Computed values

Task: estimate the r²SCAN0 result for Cd5SeTe4 [R3m] (-3% biaxial strain in the (0001) plane).
Answer: theoretical Eg 2.04 eV
Experimentally, unstrained Cd5SeTe4 (alloy, F-43m) has a band gap of 1.43 eV (photoluminescence).

Q: What does RS-DDH give for wurtzite SiGe [P63mc] (+3.6% shear strain between [11-20] and [0001])?
A: The theoretical Eg is 0.75 eV.
Measurements on Si0.5Ge0.5 (alloy, amorphous) find an optical gap of 1.45 eV (film, hydrogenated a-Si,Ge:H, about 50 at.% Ge, glow discharge, Tauc plot).

Q: What does r²SCAN+rVV10 give for PtPdSe4 [P2_1/c, #14] (+3% (001) biaxial strain)?
A: The theoretical Eg is 0.00 eV.

Task: estimate the HSE06 result for AgCuAsO4 [I-4] (+1.5% shear strain between [100] and [001]) (remark: doubtful: it relaxed to a cell whose proportions differ from the given one's by over 8%).
Answer: theoretical Eg 2.76 eV